Computed values

DFT-PBEsol gives Ac2SeTeCl2 [P-3m1] a bulk modulus of 55 GPa.
DFT (LDA) predicts that KTlI2 [R-3m] has a bulk modulus of 20 GPa.
PET-OMat-S (machine-learned potential) predicts that Mo1 Ru1 Si1 [Pnma] has a bulk modulus of 246 GPa.
DFT (r2SCAN) gives Zr2V4TaMoGe4 [I4mm] a bulk modulus of 180 GPa.
DFT-PBEsol gives Fr2KScCl6 [Fm-3m] a bulk modulus of 20 GPa.
PET-OMat-S (machine-learned potential) gives Tl2SnSeTe [P21/m] a bulk modulus of 8 GPa.
MACE-MPA-0 (machine-learned potential) predicts that Cl6 Li1 Na1 Pb2 [R3] has a bulk modulus of 18 GPa.
PET-OMat-S (machine-learned potential) gives Sc2MnCo3 [P-3m1] a bulk modulus of 121 GPa.
DFT (r2SCAN) gives Cd2 Pd1 Pt3 Y2 [P3m1] a bulk modulus of 123 GPa.
MACE-MPA-0 (machine-learned potential) predicts that Co2 Pt5 Sn1 [I4/mmm] (fixed Ni₅Co₂Sn cell) has a bulk modulus of 614 GPa.
SevenNet-0 (machine-learned potential) gives In2 O5 Se1 Sr3 [P4/mmm] a bulk modulus of 71 GPa.
MACE-MPA-0 (machine-learned potential) predicts that YbMn2Sn2 [I4/mmm] (remark: not the ground state) has a bulk modulus of 36 GPa.
MACE-MPA-0 (machine-learned potential) predicts that Na4Li4HfTiO8 [P-1] has a bulk modulus of 68 GPa.
MACE-MPA-0 (machine-learned potential) gives Au1 Ga1 Sc1 [P6̄m2] a bulk modulus of 95 GPa.
DFT-PBEsol predicts that Zr2PtNi3Si4 [P-4m2] has a bulk modulus of 192 GPa.
PET-OMAD-S (machine-learned potential) predicts that Al1 Cu1 Ir1 [Imma] has a bulk modulus of 200 GPa.
DFT-PBEsol predicts that CN [Pnnm] has a bulk modulus of 356 GPa. In experiments on it, the bulk modulus is 365 GPa (single crystal, single-crystal XRD on decompression).
DFT-PBEsol gives Ag a bulk modulus of 119 GPa. When it is measured, the bulk modulus is 100.7 GPa (fcc).
DFT-PBEsol predicts that Al5 As4 Sb1 [I4̄] has a bulk modulus of 68 GPa.
PET-MAD-S 1.6 (machine-learned potential) predicts that Os1 P1 Ta1 [Pnma] has a bulk modulus of 248 GPa.
optB88-vdW gives Br4 Cu1 In1 [C2/m] a bulk modulus of 22 GPa.
MACE-MPA-0 (machine-learned potential) gives Ag7 Co1 [I4/mmm] a bulk modulus of 90 GPa.
DFT-PBEsol predicts that Al6 Rh5 Ru1 [Cmmm] has a bulk modulus of 215 GPa.
PET-OMat-S (machine-learned potential) gives Co1 Pt3 [I4/mmm] a bulk modulus of 213 GPa.